Q: What does DFT-HSE06 give for Ca2TiO4 (P4122) (+1% uniaxial strain along [001])?
A: The calculated band gap is 4.93 eV.

Task: estimate the DFT (LDA) result for the Sc-Co-In compound Sc2Co3In (P63/mmc, hexagonal).
Answer: calculated band gap 0.00 eV

Q: What does rVV10 give for C10H4Cl2N4Te4 (P21/c, monoclinic)?
A: The calculated band gap is 0.40 eV.

Q: What does rev-vdW-DF2 give for S4Te2Zr3 (P3m1, trigonal) (P = 1.5 GPa)?
A: The calculated band gap is 0.00 eV.

Task: estimate the vdW-DF-cx result for Ti4W5 (I4/mmm) (+3.6% uniaxial strain along [100]).
Answer: calculated band gap 0.00 eV

Q: What does DFT-HSE06 give for MgPb3S3Se (R3m, rhombohedral) (biaxially strained by +3% in the (0001) plane)?
A: The calculated band gap is 1.08 eV.

Task: estimate the HSEsol result for strontium molybdenum sulfide (Sr3MoS6) (C2/m, monoclinic).
Answer: calculated band gap 0.50 eV

Q: What does rev-vdW-DF2 give for scandium selenide (ScSe3) (Cmcm, orthorhombic)?
A: The calculated band gap is 0.00 eV.

Q: What does sX-LDA give for 4Hc-TaSe2 (P63mc) (+1% biaxial strain in the (0001) plane)?
A: The calculated band gap is 0.00 eV.
As measured, unstrained TaSe2 (P63/mmc) has a band gap of 0 eV (a metal, no gap).

Q: What does GW (G0W0 from PBEsol) give for lithium scandium hafnium oxide (LiScHf2O6) (R3, rhombohedral)?
A: The calculated band gap is 6.85 eV.

Q: What does rSCAN give for ordered Mg3Si0.5Ge1.5 (Amm2, orthorhombic)?
A: The calculated band gap is 0.00 eV.

Q: What does HSE06@PBE give for InAl3N4 (Pm) (+2% biaxial strain in the (001) plane)?
A: The calculated band gap is 3.22 eV.